Formula	Symmetry	System	Method	Remark	Result	experiment
lanthanum oxide LaO2	Amm2	-	r2SCAN	-	V/N 15 Å3/atom	-
α-germanium(IV) nitride	-	ε_[11-20] = -1.2%, uniaxial	PBEsol	without LO-TO splitting	top zone-centre optical mode 882 cm⁻¹	unstrained Ge3N4 (Fd-3m): highest zone-centre phonon = 854 cm⁻¹ (polycrystal, Raman)
beryllia	P63/m	at 4.5 gigapascals	PET-OMat-S+D3(BJ) (machine-learned potential)	-	V/N 8 Å3/atom	BeO (P63mc) at ambient pressure: volume = 6.90 Å³/atom (diffraction)
Ti2MoSb	P4/mmm	-	optB88-vdW	without LO-TO splitting	top zone-centre optical mode 262 cm⁻¹	-
ordered Cd0.5Mg0.5O	P4/mmm	-	TM	-	V/N 12 Å3/atom	-
LaZr2Ga2	I4/mmm	-	HSEsol	-	N(E) within ~0.2 eV of E_F 0.957 states/eV per atom	-
SrGeF6	Fm-3m	-	HSE12	-	theoretical minimum direct band gap 9.325 eV	-
ordered Cd0.8Zn0.2O	I4	-	PBEsol	-	bulk elastic modulus 142 GPa	-